We ran r2SCAN on PdNi2Mn3As3 in Amm2, orthorhombic and found that its bulk modulus is 120 GPa. When La2MnH7 in R-3m is calculated with r2SCAN, the ΔHf is -0.50 eV/atom. We ran r2SCAN+rVV10 on YRbS2 in P63/mmc, hexagonal and found that its calculated bandgap energy is 2.71 eV. As measured, YRbS2 (R-3m) has a band gap of 4.04 eV (doped, band edge in photoluminescence excitation). When AlVTi2 in Fm-3m, cubic is calculated with PBE, the crystal density is 4.54 g/cm3, the formation energy with respect to competing phases is 71 meV atom⁻¹, the atomisation energy per atom is 5.01 eV/atom and the Fermi-level density of states is 1.08 per eV per atom. We ran r2SCAN+rVV10 on CsBiS2O8 in P321, trigonal and found that its magnetization M is 0.00 μB per atom. When SnCuF7 in I4mm, tetragonal is calculated with r2SCAN, the maximum local magnetic moment is 1.07 μ_B, the spontaneous magnetization is 0.00 T and the energy change from FM to the most stable non-FM ordering is -175 meV per magnetic atom. When GdLiCl4 in I41/a, tetragonal is calculated with HSE06, the calculated direct gap Eg^dir is 5.81 eV. When Tc2USb in Fm-3m, cubic is calculated with PBE, the maximum local magnetic moment is 1.37 μ_B, the spontaneous magnetization is 0.19 T, the spin polarization ratio at the Fermi energy (absolute value) is 85 % and the energy change from FM to the most stable non-FM ordering is 56 meV per magnetic atom. When PbCdEu2 in Fm-3m, cubic is calculated with r2SCAN, the maximum local magnetic moment is 6.90 μ_B, the spontaneous magnetization is 1.33 T, the spin polarization ratio at the Fermi energy (absolute value) is 68 % and the energy change from FM to the most stable non-FM ordering is 3 meV per magnetic atom. We ran the RPA on formation and cohesion (on PBEsol's orbitals) on Ag4La3Si4 in Immm, orthorhombic and found that its RPA formation energy is -0.50 eV/atom. When lutetium oxyfluoride (LuOF) in P4/nmm, tetragonal is calculated with HSE06, the calculated bandgap energy is 6.29 eV. When Rb3TaS4 in I-43m is calculated with PBE, the magnetization M is 0.00 μB per atom.